Computed values

W4BC (P2/c)
functional: DFT (PBEsol)
formation energy: -0.11 eV/atom

LaMgPS (R-3m)
functional: HSE06 hybrid DFT
theoretical direct gap Eg,dir: 2.659 eV

Ca2Ir2Al (Immm), under uniaxial strain of -1.5% in the [001] direction
functional: DFT (PBEsol)
near-Fermi-level density of states (DOS, window half-width ≈ 0.2 eV): 0.417 states/eV per atom
total energy per atom referenced to zero strain: 1.577 meV/atom
uniaxial stress σ (positive in tension): -1.669 GPa

Ru2CoPtNi2 (P4mm)
functional: DFT (PBEsol)
Hill shear modulus: 136.8 GPa
modulus of elasticity (Hill average): 352.5 GPa
C11: 485.7 GPa
C12: 157.5 GPa
C13: 212.9 GPa
C33: 371.6 GPa

Sr2SeI2 (R-3m), in the unit cell of Sr2TeI2
functional: PBEsol+D3(BJ)
Hill shear modulus: 8.63 GPa
modulus of elasticity (Hill average): 20.82 GPa
C11: 33.98 GPa
C12: 5.73 GPa
C13: 5.06 GPa

Mg8S5Se2Te (P3m1)
functional: r2SCAN meta-GGA
formation energy: -1.50 eV/atom

Lu2TaN3O (Immm)
functional: MACE-MPA-0 (machine-learned potential)
remark: without LO-TO splitting
highest optical phonon frequency at Γ: 839 cm⁻¹

EuHg (Pm-3m)
functional: LDA (VWN)
magnetization M: 3.49 Bohr magnetons per atom

CaIrGa6 (P4/mmm)
functional: MS-PBEl
average volume per atom: 18.8 Å3/atom

Be4CdSe5 (P3m1)
functional: GFN1-xTB (tight binding)
C44: 29.44 GPa
Hill-averaged Poisson ratio: 0.261
longitudinal wave velocity of the polycrystalline aggregate: 5.196 km s⁻¹
isotropic aggregate VS: 2.953 km s⁻¹
elastic Debye temperature θD: 365.9 K

AuS2Cl (C2221)
functional: r2SCAN meta-GGA
mh* (harmonic average over directions): 1.492 m_e

Co4ZnGa3 (P4/mmm)
functional: r2SCAN meta-GGA
formation energy: -0.13 eV/atom

Pt10CdIn (Cmmm), +0.8% biaxial strain in the (001) plane
functional: r2SCAN meta-GGA
near-Fermi-level density of states (DOS, window half-width ≈ 0.4 eV): 0.810 states/eV per atom
total energy per atom referenced to zero strain: 1.201 meV/atom
average in-plane normal stress (+ tensile, − compressive): 1.456 GPa

Cd5Hg2STe6 (Cm), ε_biax = +2.4% in the (001) plane, all other strains zero
functional: HSE06 hybrid DFT
remark: doubtful: two programs disagree under PBEsol
total energy per atom referenced to zero strain: 9.849 meV/atom

Ni9GeSb2 (P4/mmm), -3% [001] uniaxial strain, lateral dimensions fixed
functional: DFT (PBEsol)
theoretical band gap Eg: 0.00 eV

dicalcium ruthenate (Ca2RuO4) (Cmce)
functional: HSE06 hybrid DFT
maximum atom-resolved spin moment: 1.522 μ_B
expt.: Ca2RuO4 (S-Pbca (insulating)): ordered moment = 1.3 μB (for Ru, neutron powder diffraction)